Formula & Symmetry & Case & Theory & Remark & Calculated energy band gap [eV] & measured \\
\hline
rutile tin dioxide & - & - & HSE06@PBE & - & 2.72 & band gap 3.7 eV (n-type) \\
In2AlP2As & Cm & at 1 GPa & TASK & - & 2.07 & - \\
Au2CrInO4 (gold chromium indium oxide) & C2/m & - & PBEsol+U & not the ground state & 0.18 & - \\
LuAP & R3c & - & DD-RSH-CAM & - & 8.57 & - \\
LaAl & Pm-3m & on the lattice of YAl & HSE06 & - & 0.00 & unstrained LaAl (Cmcm): band gap 0 eV (a metal, no gap) \\
Sr-Ga-Al compound Sr2Ga2Al & Immm & - & r2SCAN & - & 0.00 & - \\
Ga2S2Se & I41md & - & LC-ωPBE & - & 8.63 & - \\
CsHPo & Amm2 & - & r2SCAN & - & 0.00 & - \\
Sc-Ti-Fe compound ScTiFe4 & F-43m & - & AM05 & doubtful & 0.00 & - \\
La2NiSi (lanthanum nickel silicide) & R3m & in the unit cell of La2NiGa & LDA & - & 0.00 & - \\
CaPb3F8 & Pm-3m & - & r2SCAN & - & 4.82 & - \\
TlK2AsCl6 & R3 & -0.8% biaxial strain parallel to (11-20) & r2SCAN & - & 2.47 & - \\
BaLaSc2O6 (barium lanthanum scandium oxide) & Fm-3m & - & LDA & - & 0.00 & - \\
Mo3HfCN3 & Amm2 & - & HISS & - & 0.00 & - \\
Pd-Cu-Sn compound PdCu2Sn4 & R-3m & - & HSE06 & - & 0.00 & - \\
Mn-Co-Sn compound Mn2CoSn3 & Cmmm & - & HSE06 & - & 0.00 & - \\
OsRuFe2P8 (osmium ruthenium iron phosphide) & C2/m & under uniaxial strain of -1% in the [001] direction & HSE06 & - & 1.15 & - \\
Al2BAs3 & I-4m2 & +0.75% biaxial strain parallel to (001) & r2SCAN & - & 1.12 & - \\
MoSiN2 & P3m1 & - & HSE06 & - & 0.00 & - \\
CuIn & P63/mmc & +3% uniaxial strain along [1-100], other dimensions held & LDA & - & 0.00 & - \\
Ge3InGaTe6 & R3m & in the unit cell of Ge3BiGaTe6 & HSE06 & - & 0.00 & - \\
Zr-Ag-Au-In compound Zr8AgAuIn2 & C2/m & +1% biaxial strain parallel to (001) & optB88-vdW & - & 0.00 & - \\
CuMnAs (copper manganese arsenide) & P4/nmm & -2% biaxial strain parallel to (001) & r2SCAN & not the ground state; doubtful: it relaxed to a cell whose proportions differ from the given one's by over 8% & 0.00 & - \\
ferroelectric LiTaO3 & R3c & +1.5% biaxial strain in the (0001) plane & DD-r2SCANH & - & 5.87 & unstrained LiTaO3 (R3c): optical gap 4.64 eV (single crystal, optical absorption) \\
VSTe & P3m1 & - & HSE12s & - & 0.00 & - \\
BeHg4Se5 & I-4 & -2% biaxial strain in the (001) plane & PBE0 & - & 1.14 & - \\
PbCdSSe & R3m & - & HSE06 & - & 1.23 & - \\
Ba2Sn3O8 (barium tin oxide) & C2/m & +1.5% biaxial strain parallel to (001) & HSE06 & - & 3.87 & - \\
HgPb3STe3 & R3m & - & PBE0 & - & 1.08 & - \\
Cu2ZnBr4 (copper zinc bromide) & P-42m & at p = 4.5 GPa & AM05 & - & 1.62 & - \\
Sc-Ru-Ni compound Sc2RuNi & P4/mmm & at p = 20 GPa & HSE06 & - & 0.00 & - \\
silver gallium selenide & P-4m2 & - & QSGW & - & 1.50 & AgGaSe2 (I-42d): band gap 1.83 eV (direct) \\